Calculated properties

wulfenite (PbMoO4) (I41/a), at 6 GPa / B3LYP / computed bandgap energy 4.04 eV
ordered CdPbSe0.5Te1.5 (R3m, no. 160), cell parameters taken from Cd2Hg2SeTe3 / PBEsol0+SOC / computed bandgap energy 1.33 eV
ScHfRuPt (F-43m), on the lattice of ScHfRuCo / r2SCAN+rVV10 / computed bandgap energy 0.00 eV
Ru2CuAl3 (Cmmm), at 7.5 GPa / r2SCAN+SOC / computed bandgap energy 0.00 eV
CaMg2CdO4 (Cmmm, no. 65) / PBEsol+D3 / computed bandgap energy 2.12 eV
Hf2Zr3In (P4/mmm, no. 123) / HSE12s+SOC / computed bandgap energy 0.00 eV
CaNbP (P4/nmm, no. 129) / PBEsol / computed bandgap energy 0.00 eV
Ge2Si (P-3m1), +0.75% biaxial strain in the (0001) plane / TASK / computed bandgap energy 0.98 eV
BaIn2P2 (R-3m) / WC / computed bandgap energy 0.00 eV
2H delafossite AgAlO2, -1.5% (11-20) biaxial strain / M06-2X / computed bandgap energy 6.67 eV; vs measured: unstrained AgAlO2 (orthorhombic β, Pna21): band gap = 2.95 eV
ordered In0.5Al0.5P (P-4m2, no. 115), (100) plane strained biaxially by +3%, remaining dimensions unchanged / r2SCANh / computed bandgap energy 2.01 eV; vs measured: In0.5Al0.5P (zincblende random alloy, F-43m): smallest direct gap = 2.6 eV (film, low-temperature optical absorption)
W3Ni2 (C2/m, no. 12) / HISS / computed bandgap energy 0.00 eV